Crystal  Space group  System  Theory  Remark  Result  measured
dyscrasite (Ag3Sb)  Pmm2  -  DFT-r2SCAN  doubtful: it includes the strain energy of another functional's geometry  formation enthalpy 0.11 eV atom⁻¹  formation enthalpy = 0.841 kJ/mol (298.15 K, solid-state galvanic cell)
ordered Sc0.75Al0.25N  Pm  -  DFT-PBEsol  -  hole conductivity effective mass (directional harmonic mean) 0.389 m_e; Hill shear modulus 67.46 GPa; E_Hill 178.6 GPa; Poisson's ratio (Hill) 0.324; polycrystalline longitudinal sound velocity 8.412 km/s  -
Na2PdC2  P-3m1  -  DFT-PBEsol  -  softest optical mode frequency at q = 0 (negative if unstable) 88.74 cm-1  -
CsLaCl4  R-3m  at the lattice parameters of CsLuCl4  DFT-PBEsol  -  bulk modulus B 39 GPa  -